DFT results

Crystal	Symmetry	Case	observed	Method	Remark	Result
monoclinic Y2OS2	P21/c, #14	-	volume 19.20 Å³/atom (293 K, diffraction)	r2SCAN	-	volume 19.3 Å³/atom
hexagonal GdB2	P6/mmm, #191	(10-10) surface, outermost layer half a layer of Gd, subsurface B	-	r2SCAN	-	outer atoms move out from slab middle (Gd) 0.03 Å
Ti2Ge3Si	C2221	dilute Pd solute	-	r2SCAN	it replaces Si	heat of solution at saturation 1.35 eV; change of volume 6.0 Å³ per solute atom
Zn2SeS	R3m	F on Se's site	-	HSE06	-	transition level above valence band (+1/-1) 2.19 eV; transition level below conduction band (+1/-1) 0.43 eV
monoclinic Sc3YSe6	P21/m, #11	V_Sc defect, 2e site at (0.17, 0.25, 0.6), most favorable growth conditions for the defect	-	r2SCAN with HSE06 band edges	further charges may be stable	formation energy with Fermi level at valence band top (charge +1) 1.62 eV; formation energy with Fermi level at valence band top (charge -1) 2.10 eV; formation energy with Fermi level at valence band top (charge -2) 2.24 eV; formation energy with Fermi level at valence band top (charge -3) 2.58 eV
bixbyite In2O3	-	Ti_In–Zn_In pair	-	HSE06	-	net spin moment (charge +1) 1 μB; net spin moment (charge 0) 0 μB
triclinic ordered Hf0.75Ti0.25O2	P-1, #2	Al_Hf defect, Wyckoff site 2i, x = 0.22, y = 0.29, z = 0.48	-	HSE06	-	transition level above valence band (+1/-1) 1.34 eV; transition level below conduction band (+1/-1) 3.34 eV
tetragonal BeAg2SiSe4	I-4, #82	Ni_Be defect	-	HSE06	-	transition level above valence band (0/-1) 1.63 eV; transition level below conduction band (0/-1) 0.81 eV